DFT results

Crystal; Symmetry; System; Functional; Remark; Result; expt.
SnSi2CGe2; P3m1; -; DFT-PBE; -; "Voigt–Reuss–Hill shear modulus 26.49 GPa; E_VRH 70.06 GPa; C11 80.20 GPa; C12 43.40 GPa; C13 55.65 GPa; C33 160.4 GPa"; -
IrCu; P4/mmm; -; MACE-MPA-0 (machine-learned potential); -; bulk elastic modulus 217 GPa; -
CsGeBrI2; Cm; -; DFT-PBEsol; -; lowest zone-center optical phonon frequency (negative if imaginary) 19.19 cm^-1; -
ordered W0.5Mo0.5Se2; -; two-dimensional crystal, uniaxial strain of +0.75% in the sheet plane, transverse to the shortest primitive vector; Stillinger-Weber (force field); -; "energy relative to the unstrained structure 0.623 meV/atom; uniaxial membrane stress (negative in compression) 0.851 N/m"; -
cinnabar-type mercury(II) selenide; P3221; -; PET-MAD-S 1.6+D3(BJ) (machine-learned potential); without LO-TO splitting; top zone-centre optical mode 226 cm^-1; HgSe (F-43m): highest zone-centre phonon = 132 cm⁻¹ (far-infrared reflectivity)
In2GaAlO6; R3; biaxial ε_∥ = +1.6%, (0001) plane; DFT-PBE; -; "lattice parameter along the a axis 5.375 angstrom; unit-cell parameter c 13.76 angstrom; mass density 6.110 g/cc; mean NN distance 2.011 angstrom; distance from aluminum to the closest atom in its first coordination shell 1.968 angstrom; longest Al–neighbour distance in the first coordination sphere 1.992 angstrom"; -
TaW4; C2/m; +2.4% biaxial strain in the (001) plane, other dimensions held; EAM (force field); -; "energy relative to the unstrained structure 35.83 meV/atom; average in-plane normal stress (+ tensile, − compressive) 13.93 GPa"; -
H2CdO2; P-3m1; biaxial ε_∥ = -1.6%, (0001) plane; PBE+D3(BJ); -; out-of-plane strain ε_⊥ for the (0001) orientation 1.364 %; -
K2SnCl6; P21/c; -; DFT-PBEsol; -; cell volume per atom 28.1 Å³ per atom; K2SnCl6 (P4/mnc): volume = 27.61 Å³/atom (diffraction)
osbornite (titanium(III) nitride); -; biaxial ε_∥ = +0.8%, (111) plane; GFN1-xTB (tight binding); -; cell volume per atom 9.3 Å³ per atom; unstrained TiN (Fm-3m): volume = 9.49 Å³/atom (diffraction)
CdHgSn2S4; P3m1; -; DFT-PBEsol; -; formation enthalpy -0.27 eV/atom; -
Ge4SSe2Te; Pm; +0.5% biaxial strain in the (001) plane; HSE06@PBE; -; calculated minimum direct band gap 1.154 eV; -
NbGaC2; P-3m1; using the NbSiC2 cell parameters; DFT-PBEsol; -; electronic density of states near the Fermi level (within about 0.2 eV) 0.197 states/eV per atom; -
In2GaAl3N6; Cm; -; MACE-MPA-0 (machine-learned potential); -; bulk elastic modulus 161 GPa; -
FePtNi6; P4/mmm; -; revPBE; -; net magnetization 0.88 μB/atom; -
GST225; Cm; biaxial ε_∥ = +2%, (001) plane; DFT-PBE; -; calculated band-gap energy 0.00 eV; unstrained Ge2Sb2Te5 (alloy, P-3m1): optical gap = 0.57 eV (optical measurement)
kappa-aluminium oxide; -; -; DFT-r2SCAN; -; "lattice parameter along the a axis 4.836 angstrom; b-axis length 8.310 angstrom; unit-cell parameter c 8.938 angstrom; mass density 3.771 g/cc; mean NN distance 1.797 angstrom; distance from oxygen to the closest atom in its first coordination shell 1.741 angstrom"; a = 4.844, b = 8.33, c = 8.955 Å (diffraction, on the paper's own axes), density = 3.72 g/cm³ (κ)
PbBiFeTiO6; Imm2; +3% biaxial strain in the (001) plane; PET-OMat-S (machine-learned potential); -; cell volume per atom 14.0 Å³ per atom; -
Mg4Zn3O7; R-3m; uniaxial [0001] strain of +0.75%; DFT-PBEsol; -; "harmonic average of the effective mass of holes over crystal directions 1.105 m_0; energy relative to the unstrained structure 0.416 meV/atom; uniaxial stress σ (positive in tension) 2.106 GPa"; -
Bi2FeAlO6; P4/mmm; -; optB86b-vdW; doubtful; highest spin magnetic moment among all atomic sites 2.045 μ_B; -
Mn3IrN; P-4m2; uniaxial [100] strain of -2.4%; DFT-PBE; -; cell volume per atom 11.4 Å³ per atom; unstrained Mn3IrN (Pm-3m): volume = 11.98 Å³/atom (diffraction)
Ba3ZrTi2O9; P4/mmm; [100], [001] shear strain component = +3%; DFT-r2SCAN; -; average electron effective mass 0.71 m_0; -
cubic double perovskite La2MnCoO6; -; -; DFT-PBEsol; -; "electronic density of states near the Fermi level (within about 0.2 eV) 0.497 states/eV per atom; spin polarization near the Fermi level -68.73 %; highest spin magnetic moment among all atomic sites 2.877 μ_B"; -
silicon(IV) oxide; Pna21; uniaxial [001] strain of +3.6%; DFT-PBEsol; -; mean transverse normal strain -0.214 %; -